DFT results

formula & symmetry & functional & result & experiment \\
\hline
t-Te & - & PBE+D3(BJ) & crystal density 6.614 g/cc; mean nearest-neighbour distance 2.917 angstrom; lattice parameter a 4.310 angstrom; c-axis lattice parameter 5.975 angstrom; closest interatomic contact involving tellurium 2.917 angstrom & density = 6.24 g/cm³ (hexagonal-rhombohedral, 293 K), a = 4.46, c = 5.95 Å (trigonal) \\
hcp Ru & P63/mmc & GGA-PBE & cell volume per atom 13.8 Å³/atom & volume = 13.55 Å³/atom (diffraction) \\